compound	space group	system	functional	remark	result	experiment
As4Ga3In3Sb2	#6	neutral In-on-Ga antisite (site 2 of 3), 24-atom supercell, elemental reference states	HSE06	doubtful: it includes the strain energy of another functional's geometry	energy of formation 0.11 eV	-
Ta4AlC3	P63/mmc	Ti substituting for Ta (6-fold site), 12.5% Ti	PBEsol	-	density of states within about 0.4 eV of the Fermi energy 0.249 states/eV per atom	-
CrMo2N4V	#187	(11-20) surface, 4.1 Å thick film	r2SCAN	doubtful	density of states within about 0.2 eV of the Fermi energy 0.580 states/eV per atom	-
Al2As5B2Ga	#160	-	r2SCAN	-	a-axis length 3.768 Å; cell parameter along the c axis 46.71 Å; crystallographic density D_x 4.511 g/cm^3; avg. NN distance r_NN 2.239 Å; minimum distance between any two atoms 2.063 Å	-
Au2BaBiSb	#129	(100) surface, 7.4 Å thick film	PET-OMAD-S (machine-learned potential)	-	surface energy per unit area 0.50 J/m²	-
AgS7Sc5Se	#160	-	HSE06	-	mixing energy relative to Sc5AgS8 and Sc5AgSe8 in the F-43m structure 1.524 meV per atom	-
ordered InP0.75Sb0.25	#25	neutral In-on-Sb antisite, 32-atom supercell, elemental reference states	r2SCAN	-	energy of formation 1.51 eV	-
PtS4Se4Sn3	#1	neutral vacant Se site (site 1 of 4), simulation box of 24 atoms	rVV10	-	calculated largest spacing between adjacent energy levels near the Fermi level 0.469 eV; calculated HOMO-LUMO gap 0.469 eV	-
Mg3Rh2Y3Zn	#189	(10-10) surface, 19.2 Å thick film	HSE06	-	work function Φ 3.06 eV	-
AlCa2O6Ru	#225	-	r2SCAN+D3(BJ)	not the ground state	net magnetization 0.30 μB/atom	-
Y2InP	R-3m	(11-20) surface, 3.9 Å film	r2SCAN	-	surface energy per unit area 1.16 J/m²	-
Cu4P2Sc	#166	(11-20) surface, 7.8 Å thick film	MACE-MPA-0 (machine-learned potential)	-	surface energy per unit area 0.99 J/m²	-
Al3Ru6TaTi2	#164	(10-10) surface, 7.4 Å thick film	vdW-DF2	-	work function Φ 4.45 eV	-
Fe2NiTe2	-	Co substituting for Fe in a sheet, 1/8 substitution	LDA	doubtful: it includes the strain energy of another functional's geometry	energy of substitution -0.01 eV	-
LaPtGa2Al	Imm2	(100) surface, 4.3 Å film	r2SCAN	-	surface energy per unit area 1.35 J/m²	-
YbCd2Sb2	P-3m1	-	r2SCAN	-	a-axis length 4.665 Å; cell parameter along the c axis 7.544 Å	a = 4.651 Å (single crystal, single-crystal X-ray diffraction)